Computed values

- WZrS₄, nanosheet, -1% uniaxial strain in its plane, at right angles to a shortest lattice vector: DFT (PBEsol) DOS within ~0.2 eV of E_F 0.596 states/eV per atom
- Hf₄ZrSe₁₀ (No. 164): optB88-vdW (remark: doubtful: the gap is so narrow that the bands may be inverted) hole eff. mass (directional harmonic avg.) 0.388 mₑ
- Ir2P (Fm-3m): DFT (PBEsol) V/N 14 Å³ per atom; vs experiment: volume 14.19 Å³/atom (diffraction)
- CsCl-type thallous bromide: r2SCAN meta-GGA electron effective mass 0.22 mₑ; vs experiment: electron mass 0.5 m_e (cubic, polaron)
- defect chalcopyrite cadmium indium selenide (No. 82): PBE0 theoretical lowest direct bandgap 2.304 eV; vs experiment: smallest direct gap 1.49 eV (β, absorption edge)
- HfTiGe₂ (No. 11): DFT (PBEsol) (remark: doubtful) DOS within ~0.2 eV of E_F 0.264 states/eV per atom
- Y₂ScAlO₆ (No. 187), at 1.5 GPa: HSE06 hybrid DFT theoretical lowest direct bandgap 4.910 eV
- wurtzite indium(III) phosphide (No. 186): DFT (PBE) isotropic shear modulus μ (Hill approximation) 30.55 GPa, Hill-averaged Young's modulus 78.22 GPa, elastic stiffness coefficient c11 103.4 GPa, elastic stiffness coefficient c12 42.17 GPa, elastic stiffness coefficient c13 30.96 GPa; vs experiment: InP (F-43m): shear modulus 33 GPa, Young's modulus 86 GPa
- SnWO₅ (No. 107), at 3 GPa: PW91 theoretical lowest direct bandgap 2.387 eV
- YAlN2 (P4/mmm): PW91 electron effective mass 0.10 mₑ
- caesium hexafluorotitanate (Cs₂TiF₆) (No. 164), +2.4% uniaxial strain along [1-100], other dimensions held: DFT-LDA strain energy 1.854 meV atom⁻¹, uniaxial stress (tension positive) 1.442 GPa
- cobalt monoaluminide (CoAl) (No. 166): DFT-LDA magnetic moment per atom 0.3 μB per atom
- lead titanium oxide (PbTiO₃) (No. 221), on the lattice of PbHfO3: DFT-LDA theoretical band gap 1.7 eV
- lead sulphide (PbS) (No. 63), on the lattice of SnS: DFT-LDA electron effective mass 0.16 mₑ; vs experiment: PbS (Fm-3m): electron mass 0.16 m_e (300 K, n-type, 1-17e17 cm-3, apparent Faraday mass assuming spherical energy surfaces, Faraday rotation)
- B2 ruthenium monosilicide: RPBE V/N 13 Å³ per atom
- SrAg₄PSb (No. 160): r2SCAN meta-GGA DOS within ~0.2 eV of E_F 0.136 states/eV per atom